compound & symmetry & measured & theory & result \\
\hline
Nb6MoZn & I4/mmm & - & r2SCAN & field gradient Vzz (Mo) -10.2 ×10²¹ V/m²; field gradient's asymmetry (Mo) 0.00; quadrupole coupling size (Mo) 5.40 MHz; highest NQR line (Mo) 1.62 MHz; field gradient Vzz (Zn) -0.85 ×10²¹ V/m²; field gradient's asymmetry (Zn) 0.00 \\
CuTe2 & Pnnm & CuTe2 (Pa-3): band gap = 0 eV (a metal, no gap) & HSE06 & calculated band gap with spin-orbit coupling 0.00 eV \\
V$_{4}$NiGaC$_{2}$ & #187 & - & r2SCAN & site moments (Ni) 0.19 μB \\
CuScOTe & P4/nmm & - & r2SCAN & hole mass (in the ab plane) 0.34 m_e; hole mass (along c) 2.2 m_e \\